crystal  symmetry  system  functional  remark  result  measured
Ag2CuTa4  Cmmm, #65  -  DFT (PBEsol)  -  bulk modulus K 196 GPa  -
CaPbF4  P4/mmm, #123  -  hybrid DFT (HSE06)  -  computed band gap E_g 5.81 eV  -
Nb2WC2Si  P63/mmc, #194  -  hybrid DFT (HSE06)  -  bulk modulus K 265 GPa  -
ordered CuGaTe1.5S0.5  C2, #5  -  PET-OMat-S (machine-learned potential)  without LO-TO splitting  highest-frequency Γ mode without LO–TO splitting 277 cm^-1  -
CsCl-type LiPd  -  -  MS2  -  average volume per atom 12.6 Å³ per atom  volume = 13.31 Å³/atom (diffraction)
B5N2PAs2  Cm  -  DFT (LDA)  -  electron effective mass 0.48 m₀  -
ordered Ba0.5Sr0.5F2  P4/mmm, #123  -  SevenNet-l3i5 (machine-learned potential)  -  bulk modulus K 63 GPa  -
BaCaBiF  P4/nmm  -  r2SCAN+SOC  -  electron effective mass 0.69 m₀  -
ordered Mg0.5Zn0.5O  Pmn21, #31  biaxially strained by +1.6% in the (001) plane, cell otherwise fixed  hybrid DFT (HSE06)  -  computed lowest direct band-gap energy E_dir 3.404 eV  Mg0.5Zn0.5O (alloy, P63mc): band gap = 4.5 eV (film)
HfSeH2  R-3m, #166  -  vdW-DF3-opt1  -  E_f -0.83 eV per atom  -
CoAgP  F-43m, #216  -  HSE12s  -  mean density of states in a window of roughly ±0.2 eV centred on E_F 0.385 states/eV per atom; electron spin polarization in an energy window around E_F -9.25 %; highest spin magnetic moment among all atomic sites 2.107 Bohr magnetons  -
Ni9W2Cr  P-3m1, #164  -  MACE-MPA-0 (machine-learned potential)  -  E_f 0.03 eV per atom  -
B1 gallium(III) nitride  -  -  DFT (PBEsol)  -  computed band gap E_g 0.54 eV  GaN (wurtzite, P63mc): band gap = 3.39 eV (298 K)
Li2CdThTe4  P2/m  -  PET-MAD-S 1.6 (machine-learned potential)  -  average volume per atom 28.7 Å³ per atom  -
Ag2BeGeS4  I-4, #82  -  WC  doubtful  harmonic average of the effective mass of holes over crystal directions 0.545 m₀  -
BiIn2NaI6  R3, #146  -  hybrid DFT (HSE06)  -  E_f -0.75 eV per atom  -
LiTaOsGe  F-43m  -  PET-OMat-S+D3(BJ) (machine-learned potential)  -  bulk modulus K 199 GPa  -
BiHgBaRb  F-43m, #216  -  DFT (PBEsol)  doubtful  orientationally averaged electronic relative permittivity ε_r,∞ 19.75; Tr(κ_L)/3 at 300 K 0.376 W/mK; isotropic average of the lattice thermal conductivity tensor at 300 K in the absence of isotopic disorder 0.376 W/mK; long-wavelength index of refraction (isotropic average) 4.444  -
In2BP2Sb  P3m1, #156  -  MS-B86bl  -  E_f 0.36 eV per atom  -
beta-Sn  I41/amd  -3.6% uniaxial strain along [100], other dimensions held  PET-OMat-S (machine-learned potential)  -  E_strained − E_unstrained 6.654 meV atom⁻¹; uniaxial stress σ (positive in tension) -2.078 GPa  -
AuPt4  C2/m, #12  -  DFT (r2SCAN)  -  lowest q = 0 optical phonon frequency ν_opt (minus sign if imaginary) 30.66 cm^-1  -
ordered Ge0.125Si0.875  P3m1, #156  -  DFT (PBEsol)  -  average volume per atom 20.3 Å³ per atom  -
ordered InP0.2Sb0.8  R3m, #160  (0001) in-plane biaxial strain of +3%  MACE-MPA-0 (machine-learned potential)  -  average volume per atom 35.4 Å³ per atom  -
SrAl2S4 (strontium thioaluminate)  I422, #97  -  WC  -  E_f -1.49 eV per atom  -
CaHfO3 (calcium hafnate)  R-3, #148  -  WC  doubtful: it includes the strain energy of another functional's geometry  E − E(Imma) 3.59 meV atom⁻¹  -
V2SiMoC4  P3m1  -1% biaxial strain in the (0001) plane  DFT (r2SCAN)  -  average volume per atom 11.3 Å³ per atom  -
GaCuNi  Amm2, #38  -  AM05  -  E_f -0.11 eV per atom  -
PdCaF6  Fm-3m, #225  (111) in-plane biaxial strain of +3%  DFT (r2SCAN)  -  static ε_r 4.6  -
hcp aluminum  -  -  DFT (PBEsol)  without LO-TO splitting  highest-frequency Γ mode without LO–TO splitting 320 cm^-1  -
Ti2VSiC4  P3m1, #156  -  DFT (PBEsol)  -  bulk modulus K 192 GPa  -
HfSi2GeO8  Cmm2, #35  -  DFT (PBEsol)  -  electron effective mass 0.43 m₀  -
PdSe2  P21/c  -2% biaxial strain in the (001) plane  r2SCAN+rVV10  -  lowest q = 0 optical phonon frequency ν_opt (minus sign if imaginary) 80.54 cm^-1  -